Within hybrid DFT (HSE06), Ba3ScSb3 [Cmce] is found to have a theoretical smallest direct gap of 1.34 eV and a theoretical electronic band gap Eg with SOC included of 1.26 eV.
A (201) slab of triclinic Sb3AsS4Br3Cl [No. 1] was studied in r2SCAN+rVV10, where its specific surface energy equals 0.21 J/m2.
Within DFT-PBEsol, rutile (titanium dioxide) is found to have a net magnetic moment μ of 0.00 Bohr magnetons per atom.
Within DFT (r2SCAN), a (10-14) slab of rhombohedral PbLa7GaAl7O24 [No. 146] (remark: may be polar) is found to have a specific surface energy of 1.46 J/m2.
Within r2SCAN+rVV10, CsTa7Te4 [Cmmm] is found to have a mean atomic volume of 25.4 Å³/atom.
Within DFT (r2SCAN), a (211) slab of tetragonal Zn2SnGeAs4 [No. 82] is found to have a specific surface energy of 0.73 J/m2.
A (20-21) slab of titanium silicon carbide MAX phase was studied in DFT (r2SCAN), where its specific surface energy equals 2.22 J/m2.
Within r2SCAN+rVV10, orthorhombic GaTi2VO8 [No. 64] is found to have a mass density of 4.68 g/cc, an energy above the lowest-energy combination of other phases of 20 meV atom⁻¹ and a cohesive energy Ec of 6.24 eV per atom.
V8GaC4 [C2/m] was studied in r2SCAN+rVV10, where its theoretical Eg equals 0.00 eV.
Within DFT (r2SCAN), tetragonal Zr2N [No. 123] is found to have a mass density of 6.80 g/cc, an energy above the lowest-energy combination of other phases of 85 meV atom⁻¹, a cohesive energy Ec of 6.69 eV per atom and a density of states at the Fermi level of 0.49 per eV per atom.
Experimentally, Ca3WO6 (P21/c) has a highest zone-centre phonon of 810 cm⁻¹ (polycrystal, Raman). rhombohedral Ca3WO6 (tricalcium tungstate) [No. 146] was studied in hybrid DFT (HSE06) (remark: without LO-TO splitting), where its highest phonon wavenumber at q = 0 (without LO–TO splitting) equals 822 cm⁻¹.
Within hybrid DFT (HSE06), orthorhombic Sr5Bi2Sb2 [No. 64] is found to have a theoretical Eg of 0.31 eV.
The (111) surface of MoO3 [Cmcm] was studied in DFT (r2SCAN) (remark: perhaps lowered by a distortion), where its specific surface energy equals 0.36 J/m2.
Within DFT (r2SCAN), trigonal Li6HfZr2N6 [No. 162] is found to have a mean atomic volume of 10.0 Å³/atom.
The (111) surface of Al2CO [I-42d] was studied in DFT (r2SCAN) (remark: may be polar), where its specific surface energy equals 2.34 J/m2.
Within DFT (r2SCAN), orthorhombic Pd2TlPb3 [No. 42] is found to have a formation energy per atom of -0.20 eV per atom.
Within DFT (r2SCAN), NaHf3N4 [P63/mmc] is found to have a formation energy per atom of -1.68 eV per atom.
cubic La3Lu2Ga3O12 (lanthanum lutetium gallium garnet) [No. 230] was studied in DFT (r2SCAN), where its net magnetic moment μ equals 0.00 Bohr magnetons per atom.
Within DFT (r2SCAN), rhombohedral La3Ni4 [No. 148] is found to have a mean atomic volume of 20.4 Å³/atom.
Within DFT (r2SCAN), triclinic Be8(SeO5)(SeO4)7 [No. 1] is found to have a mean atomic volume of 12.9 Å³/atom.
Within DFT (r2SCAN), MgWN2 [R3m] is found to have a mass density of 10.02 g/cc and a cohesive energy Ec of 5.85 eV per atom.
Within r2SCAN+rVV10, monoclinic NaBa3GaAs2Te2 [No. 14] is found to have a mass density of 4.94 g/cc, an energy above the lowest-energy combination of other phases of 45 meV atom⁻¹ and a cohesive energy Ec of 3.82 eV per atom.
Within hybrid DFT (HSE06), cubic Cs6W2O9 [No. 225] is found to have a theoretical Eg of 2.95 eV.
CsTa9Te16 [P-3m1] was studied in r2SCAN+rVV10, where its mean atomic volume equals 30.5 Å³/atom.
Within HSE06+D3, rhombohedral La2Te2S [No. 166] is found to have a formation energy per atom of -1.82 eV per atom.
rhombohedral Ge2SeS [No. 160] was studied in hybrid DFT (HSE06), where its mean atomic volume equals 22.4 Å³/atom.
τ1-Fe3Al3Si2 was studied in DFT (r2SCAN), where its bulk elastic modulus equals 155 GPa.
rhombohedral BaSnF6 (barium hexafluorostannate) [No. 148] was studied in rev-vdW-DF2, where its formation energy per atom equals -3.19 eV per atom.
tetragonal Cs9SbTe3 [No. 123] was studied in r2SCAN+rVV10, where its net magnetic moment μ equals 0.00 Bohr magnetons per atom.
Within DFT (r2SCAN), orthorhombic Sr3MgAu5 [No. 59] is found to have a mean atomic volume of 26.4 Å³/atom.
A (11-20) slab of trigonal Mn2Fe7Si3 [No. 164] was studied in RPBE, where its RPBE molecular adsorption energy of N2 equals -0.53 eV.
Within DFT (r2SCAN), a (010) slab of orthorhombic ZrRh2Pd2 [No. 65] is found to have a vacuum work function of 4.40 eV.